Computed values

Within HSE06, Cd$_{2}$PbGeP$_{4}$ (I$\bar{4}$, #82) is found to have a volume of 25 Å³ per atom. Within PBEsol, a V$_{Be}$[0] center in RbBeCl$_{3}$ (Cmc2$_{1}$, #36) (30-atom cell) is found to have a calculated widest gap near the Fermi level of 2.606 eV and a calculated gap between filled and empty levels of 2.606 eV. GaAl$_{4}$P$_{2}$As$_{3}$ (R3m, #160) was studied in PET-OMAD-S (machine-learned potential), where its lowest optical phonon at the zone centre (negative if imaginary) equals 46.56 cm⁻¹. Ni substituting for Mg in MgSiO3 post-perovskite (Cmcm) (1 in 10) was studied in PBEsol+DMFT, where its largest lasting moment of a d shell in the paramagnet equals 1.873 μB and its largest instantaneous moment of a d shell equals 1.906 μB. Within PET-OMat-S (machine-learned potential), the (11$\bar{2}$0) face of Al$_{2}$B$_{2}$P$_{3}$Sb (R3m, #160) (3.7 Å film) is found to have a surface energy of 0.5 J/m². Within r²SCAN, a Ca$_{Pt}$[0] center (5-fold site) in Ca$_{2}$Pt$_{3}$CuAl$_{4}$ (P$\bar{4}$m2, #115) (30-atom cell) is found to have a density of states within about 0.4 eV of the Fermi level of 0.441 states/eV per atom. Within LAK, KSn2I5 (Fmmm) is found to have a calculated widest gap near the Fermi level of 1.804 eV and a calculated gap between filled and empty levels of 1.804 eV. The (100) face of SrScPd$_{2}$Al (I$\bar{4}$m2, #119) (4.3 Å film) was studied in PBEsol, where its surface energy equals 1.1 J/m². The (100) face of Ta$_{2}$Mo (C2/m, #12) (8.0 Å film) was studied in r2SCAN+SOC, where its density of states within about 0.2 eV of the Fermi level equals 1.041 states/eV per atom. Within rev-vdW-DF2, TaNb$_{2}$MoS$_{8}$ (P$\bar{6}$m2, #187) is found to have a density of states within about 0.4 eV of the Fermi level of 0.532 states/eV per atom and a largest spin moment on one atom of 0.000 μB. Within PET-OMAD-S (machine-learned potential), MgLaAgSi$_{2}$ (I$\bar{4}$m2, #119) (remark: without LO-TO splitting) is found to have a top optical phonon of 416 cm⁻¹. The (100) face of BaPt$_{2}$Zn$_{2}$ (I4/mmm, #139) (4.3 Å film) was studied in PBEsol, where its calculated band gap equals 0.0 eV. Within PBEsol, a Cu$_{Zn}$ center in a sheet of ZnIn$_{2}$Se$_{4}$ (1 in 4) (remark: doubtful) is found to have a work function of 6.3 eV. Within HSE12, Y2Au2Bi (P4/mbm) is found to have a calculated band gap of 0.0 eV. Within LDA, a sheet of 2H-TaS2 (P63/mmc) (4 layers) is found to have a work function of 6.2 eV. Measurements on TaS2 (P63/mmc) find a work function of 5.6 eV. Within r²SCAN, the (101) surface of BaIr2B2 (I4/mmm) (3.7 Å film) is found to have a density of states within about 0.2 eV of the Fermi level of 0.474 states/eV per atom. Within rev-vdW-DF2, In$_{6}$AlGaSe$_{6}$S$_{2}$ (P1, #1) is found to have a volume of 28 Å³ per atom. Within HSE06, the (100) face of tetragonal MoGe$_{2}$ (4.9 Å film) is found to have a density of states within about 0.2 eV of the Fermi level of 0.381 states/eV per atom. Within WC, the (110) face of Ti$_{2}$Pt$_{2}$GaSb (I$\bar{4}$2d, #122) (6.4 Å film) (remark: doubtful: it includes the strain energy of another functional's geometry) is found to have a surface energy of 1.9 J/m². Within r2SCAN+D3(BJ)-ATM, a Bi$_{Se}$ center (site 3 of 4) in InGa$_{7}$Se$_{4}$S$_{4}$ (Pm, #6) (1 in 8) is found to have a calculated widest gap near the Fermi level of 1.098 eV and a calculated gap between filled and empty levels of 0.000 eV. The (010) face of Mg$_{3}$In$_{2}$Ga (Cmmm, #65) (13.6 Å film) was studied in HSE06 (remark: doubtful), where its density of states within about 0.2 eV of the Fermi level equals 0.325 states/eV per atom. Within PBEsol, W substituting for Cr in CrMn2Ni (P4/mmm) (1 in 8) (remark: doubtful) is found to have a lattice constant a of 2.908 Å, a lattice constant c of 5.431 Å, a mean distance from the doped site to its 14 nearest neighbours of 2.653 Å and a change in volume per atom of 1.243 %. Within HSE06, the (001) face of SnF$_{3}$ (Fm$\bar{3}$m, #225) (13.0 Å film) is found to have an electron affinity of 4.4 eV. The (100) surface of Zr8Au (I4/mmm) (4.8 Å film) was studied in r²SCAN, where its calculated band gap equals 0.0 eV. Within N12, PbTi$_{2}$SnO$_{6}$ (Amm2, #38) is found to have an energy of formation of -2.3 eV per atom. Within rev-vdW-DF2, a S$_{Se}$[0] center (site 1 of 6) in ZrPt$_{3}$S$_{2}$Se$_{6}$ (P3m1, #156) (36-atom cell, from the pure elements) is found to have a defect formation energy of -0.1 eV. Within r2SCAN+SOC, a Na$_{i}$[0] center in Cs$_{2}$NaNbOF$_{5}$ (I4mm, #107) (30-atom cell) (remark: doubtful: the average over energy may be far from the value at the Fermi level itself, and can even change the other way) is found to have a density of states within about 0.4 eV of the Fermi level of 0.268 states/eV per atom. The (110) surface of Pb3Sn2SeTe4 (I4/mmm) (6.3 Å film) was studied in PBEsol, where its ionization potential equals 4.1 eV. Ga2GeO5 (C2/c) was studied in PBEsol, where its volume equals 11 Å³ per atom. K$_{3}$TaSeTe$_{3}$ (R3m, #160) was studied in HSE06, where its lattice constant a equals 12.29 Å and its lattice constant c equals 7.102 Å. A slab cut parallel to the (110) plane of BaPdGa (about 10 Å thick (on the ordered crystal's own axes), with Sr for the outermost Ba) was studied in WC, where its density of states within about 0.2 eV of the Fermi level equals 0.605 states/eV per atom. Within PBEsol, the (100) face of NbMo$_{4}$ (I4/m, #87) (3.5 Å film) is found to have a surface energy of 3.2 J/m².